DFT results

When PtSi (C2/m) is calculated with PBEsol, the dimensionless electron–phonon coupling λel-ph is 0.449 and the electron mean free path λ (300 K) is 12.54 nm.
We ran optB86b-vdW on MnRh2Ti (Fm-3m) (remark: doubtful: it includes the strain energy of another functional's geometry) and found that its ΔEf is -0.5 eV/atom.
We ran r2SCAN on hexagonal cadmium selenide (biaxial ε∥ = -0.5%, (11-20) plane) and found that its total energy per atom referenced to zero strain is 0.384 meV per atom and its half-trace of the in-plane stress tensor (compression negative) is -0.334 GPa.
We ran PBEsol+D3 on permingeatite (Cu3SbSe4) and found that its density of states within about 0.2 eV of the Fermi energy is 0.308 states/eV per atom.
We ran HSE06 on hexagonal VNbTa4N6 (P-6, no. 174) and found that its ΔEf is -1.2 eV/atom.
We ran PET-OMat-S (machine-learned potential) on orthorhombic Ru3Mn3NbTa2Ti3 (Cmm2, no. 35) and found that its minimum optical phonon frequency ω_min at the Γ point (imaginary modes negative) is 110.5 cm⁻¹.
We ran r2SCAN on cubic ordered Na0.5K0.5Br (Fm-3m, no. 225) and found that its minimum optical phonon frequency ω_min at the Γ point (imaginary modes negative) is 55.80 cm⁻¹, its mean high-frequency relative permittivity is 2.823, its polarization-averaged long-wavelength refractive index is 1.680 and its optical anisotropy Δn (ne − no) is 0.000.
When orthorhombic Sc4As3S (Cmmm, no. 65) is calculated with WC, the density of states within about 0.2 eV of the Fermi energy is 0.245 states/eV per atom.
When orthorhombic MoW2TaN4 (Pmm2, no. 25) is calculated with SCAN, the cell volume per atom is 10 A^3/atom.
When tetragonal calcium thioaluminate (I422, no. 97) (same cell size and shape as SrAl2S4) is calculated with r2SCAN+SOC, the calculated smallest direct gap is 4.183 eV. In experiments on unstrained CaAl2S4 (Fddd), the band gap is 4.83 eV (single crystal, 13 K, optical absorption).
When YRuSi (P4/nmm) is calculated with HSE06, the ΔEf is -1.0 eV/atom.
We ran PBEsol on LaAgNiZn (R3m) and found that its density of states within about 0.2 eV of the Fermi energy is 0.634 states/eV per atom, its mean carrier speed at the Fermi energy is 4.166 10⁵ m/s, its G_VRH is 27.10 GPa, its Young's modulus (Voigt–Reuss–Hill average) is 73.18 GPa, its elastic stiffness coefficient c11 is 128.6 GPa and its elastic stiffness coefficient c12 is 70.77 GPa.
When orthorhombic Ag5Zr (Cmmm, no. 65) (same cell size and shape as ZrPd5) is calculated with EAM (force field) (remark: without LO-TO splitting), the maximum zone-center phonon frequency (no LO-TO splitting) is 238 cm⁻¹.
When monoclinic TiSnO3 (P21/m, no. 11) (biaxial ε∥ = +2.4%, (010) plane) is calculated with rVV10 (remark: without LO-TO splitting), the maximum zone-center phonon frequency (no LO-TO splitting) is 748 cm⁻¹. Measurements on unstrained TiSnO3 (R-3) find a highest zone-centre phonon of 706 cm⁻¹ (powder, 300 K, Raman).
When monoclinic CoFe3Ca2Si2P2 (C2, no. 5) is calculated with MACE-MPA-0 (machine-learned potential), the cell volume per atom is 15 A^3/atom.
When tetragonal GaAl3Rh6Fe2 (I4mm, no. 107) is calculated with r2SCAN, the density of states within about 0.4 eV of the Fermi energy is 0.404 states/eV per atom, the spin polarization around the Fermi energy is -45.82 %, the highest zone-center phonon frequency of the computed cell is 362.4 cm⁻¹, the maximum site-projected spin moment is 3.450 Bohr magnetons and the alloy formation enthalpy from the P4/mmm parent compounds FeRh3Al2 and FeRh3Ga2 is 0.332 meV per atom.